First-principles data

HgCdS<sub>2</sub> in P-4m2, no. 115, under +2.25% shear between [110] and [001] | PBE+D3(BJ) | lowest zone-center optical phonon frequency (negative if imaginary): 30.36 1/cm
lanthanum vanadite in Pm-3m, no. 221 | DFT-PBE (remark: doubtful) | spin polarization near the Fermi level: 25.75 % | max. atomic spin moment m<sub>s</sub>: 0.454 μB [lab value: LaVO3 (distorted perovskite, Pnma): ordered moment 1.3 μB (for V, neutron scattering)]
ZnCdSSe in Pmm2, no. 25, +1.6% strain along [001], no Poisson relaxation | r2SCANh | theoretical bandgap: 1.9 eV [lab value: Cd0.5Zn0.5S0.5Se0.5 (wurtzite, P63mc): band gap 2.45 eV (film, 300 K, optical transmission)]
NbTiO<sub>4</sub> in Pmn2<sub>1</sub>, no. 31 | DFT-PBEsol (remark: doubtful) | near-Fermi-level density of states (DOS, window half-width ≈ 0.4 eV): 0.444 states/eV per atom